{"formula": "ZnCd4Se2S3", "sg": "C2", "xc": "PET-MAD-S 1.6 (machine-learned potential)", "K_0 [GPa]": 58}
{"formula": "RbCdInI6", "sg": "P312", "xc": "PBEsol", "K_0 [GPa]": 11}
{"formula": "CaCoGa4", "sg": "Pmma", "xc": "SevenNet-l3i5 (machine-learned potential)", "K_0 [GPa]": 70}
{"formula": "Rh5InAl4", "sg": "P4/mmm", "xc": "PET-OMat-S (machine-learned potential)", "K_0 [GPa]": 175}
{"formula": "ScFeCo2C", "sg": "P4/mmm", "xc": "MACE-MPA-0 (machine-learned potential)", "K_0 [GPa]": 159}
{"formula": "LaCuAu2", "sg": "Cmcm", "xc": "r²SCAN", "K_0 [GPa]": 84}
{"formula": "Ta6Ru5Rh", "sg": "C2/m", "xc": "PET-OMAD-S (machine-learned potential)", "K_0 [GPa]": 257}
{"formula": "Rh2NiInC", "sg": "P4/mmm", "xc": "r²SCAN", "K_0 [GPa]": 223}
{"formula": "potassium germyl (KGeH3)", "sg": "P21/m", "xc": "HSE06", "K_0 [GPa]": 11}
{"formula": "TiCo", "sg": "Cmcm", "xc": "PBEsol", "K_0 [GPa]": 192, "experimental value": "TiCo (Pm-3m): bulk modulus = 154 GPa"}
{"formula": "Hg8MgCdSe8Te2", "sg": "C2", "xc": "PET-MAD-S 1.6+D3(BJ) (machine-learned potential)", "K_0 [GPa]": 47}
{"formula": "Cd3Zn2SeTe4", "sg": "Imm2", "xc": "PET-MAD-S 1.6 (machine-learned potential)", "K_0 [GPa]": 43}
{"formula": "In5Ga3Te4Se4", "sg": "Cm", "xc": "PET-MAD-S 1.6+D3(BJ) (machine-learned potential)", "K_0 [GPa]": 24}
{"formula": "Cu2PSe4", "sg": "I-42m", "xc": "PBEsol", "K_0 [GPa]": 39}
{"formula": "Ta3MoW4B4", "sg": "Amm2", "xc": "PET-OMat-S (machine-learned potential)", "K_0 [GPa]": 282}
{"formula": "CsRb3OBr2", "sg": "Immm", "xc": "MACE-MPA-0 (machine-learned potential)", "K_0 [GPa]": 13}